DFT results

- trigonal Ga2BP3 (P3m1), -1.2% uniaxial strain along [0001]: B3LYP calculated bandgap 2.1 eV
- monoclinic Ti2Au3 (C2/m): DFT (PBEsol) incompressibility 164 GPa
- tetragonal BaAl2GaSi (I4mm): DFT (PBEsol) ΔEf -0.4 eV per atom
- triclinic LaLu3S8 (P1): HSE06 hybrid DFT (remark: doubtful: it includes the strain energy of another functional's geometry) ΔEf -1.9 eV per atom
- BaSrCd2Zn2 (P-3m1): DFT-LDA (remark: doubtful) density of states within about 0.2 eV of the Fermi energy 0.827 states/eV per atom
- tetragonal Pt4Pd6LiCu (I4/mmm): vdW-DF3-opt1 volume 14 Å^3/atom
- orthorhombic Pt3Zn2Al (Cmmm): SOGGA density of states within about 0.2 eV of the Fermi energy 0.275 states/eV per atom
- VCo3Zn2 (P4/mmm): SOGGA elastic stiffness coefficient c33 278.0 GPa, elastic stiffness coefficient c44 117.7 GPa, isotropic Poisson ratio (VRH) 0.315, longitudinal acoustic velocity (polycrystalline average) 6.092 km/s, transverse sound velocity vt of the polycrystalline aggregate 3.167 km/s, θD from the mean sound velocity 471.1 K
- MgCdS2 (R3m), at 6 GPa: HSE06 hybrid DFT calculated minimum direct energy gap 3.224 eV
- tetragonal Li2CdSiSe4 (I-4): PET-OMat-S+D3(BJ) (machine-learned potential) lowest optical phonon frequency at Γ (imaginary shown as negative) 55.55 cm⁻¹
- monoclinic Cd2Hg2SeS2Te (Pm), -2% uniaxial strain along [010]: SevenNet-l3i5 (machine-learned potential) (remark: without LO-TO splitting) highest-frequency Γ mode without LO–TO splitting 244 cm⁻¹
- tetragonal VGeO4 (I-4): r2SCAN meta-GGA highest spin magnetic moment among all atomic sites 0.798 μ_B
- chalcopyrite CuBSe2 (I-42d): HSE06 hybrid DFT volume 17 Å^3/atom
- orthorhombic Mg2CdSe3 (Cmc21): r2SCAN meta-GGA calculated bandgap 2.6 eV
- Co4Mn3Fe (Im-3m): DFT (PBEsol) density of states within about 0.2 eV of the Fermi energy 0.747 states/eV per atom, spin polarization ratio near the Fermi energy 74.00 %, highest spin magnetic moment among all atomic sites 2.845 μ_B
- tetragonal CaPtSiGe2 (I4mm), +1.2% biaxial strain in the (110) plane: r2SCAN meta-GGA lowest optical phonon frequency at Γ (imaginary shown as negative) 100.5 cm⁻¹
- monoclinic MgCdHg2SeTe3 (Cm): r2SCAN meta-GGA hole effective mass (harmonic mean over directions) 0.171 mₑ, highest phonon frequency at q = 0 for the cell used in the calculation 266.8 cm⁻¹, mixing enthalpy with respect to Cm MgCd3SeTe3 and Cm MgHg3SeTe3 -3.413 meV per atom
- Hf6Nb2MoIn3 (Cmmm): PET-OMat-S (machine-learned potential) (remark: without LO-TO splitting) highest-frequency Γ mode without LO–TO splitting 183 cm⁻¹
- monoclinic ZrSnSe4 (P2/m): r2SCAN+D3(BJ) ρ 5.581 g/cm³, mean nearest-neighbour (NN) spacing 2.687 Å, unit cell dimension a 6.165 Å, lattice constant b 3.795 Å, unit-cell edge length c 6.690 Å, conventional unit-cell parameter β 91.85 °
- cubic ZrIn6 (Fm-3m): r2SCAN+D3(BJ)-ATM volume 25 Å^3/atom
- Al3B2As5 (R3m), +2.4% biaxial strain in the (10-10) plane: r2SCAN meta-GGA lowest optical phonon frequency at Γ (imaginary shown as negative) 58.07 cm⁻¹
- tetragonal SrPbWMoO8 (I-4), on the lattice of BaSrWMoO8: DFT (PBEsol) lowest optical phonon frequency at Γ (imaginary shown as negative) 44.44 cm⁻¹
- rhombohedral KCl3 (R-3m): HSE06 hybrid DFT (remark: doubtful: two programs disagree under PBEsol) unit cell dimension a 5.086 Å, unit-cell edge length c 21.35 Å
- cubic Ag7Al (Fm-3m): EAM (force field) incompressibility 99 GPa
- orthorhombic TeO2 (Ima2): r2SCAN meta-GGA ΔEf -1.1 eV per atom; vs observed: TeO2 (P43212): formation enthalpy -322.7 kJ/mol (298.15 K)
- triclinic Cu2InAlS2Se2 (P1): rev-vdW-DF2 volume 22 Å^3/atom
- InAl2N3 (P3m1): r2SCAN meta-GGA volume 12 Å^3/atom
- tetragonal RuPd2NiGe2 (P-4m2): SOGGA (remark: without LO-TO splitting) highest-frequency Γ mode without LO–TO splitting 292 cm⁻¹
- trigonal SrMgAsH (P3m1): DFT-LDA (remark: doubtful: it relaxed to a cell whose proportions differ from the given one's by over 8%) lowest optical phonon frequency at Γ (imaginary shown as negative) 35.48 cm⁻¹
- tetragonal Sc2Se (I4/mmm), on the lattice of Sc2Te: r2SCAN meta-GGA (remark: without LO-TO splitting) highest-frequency Γ mode without LO–TO splitting 276 cm⁻¹
- monoclinic In2AlGaS4 (C2): r2SCAN meta-GGA ΔEf -0.8 eV per atom
- trigonal TaTi3C2N2 (P3m1): HSE06 hybrid DFT (remark: doubtful: it includes the strain energy of another functional's geometry) ΔEf -1.0 eV per atom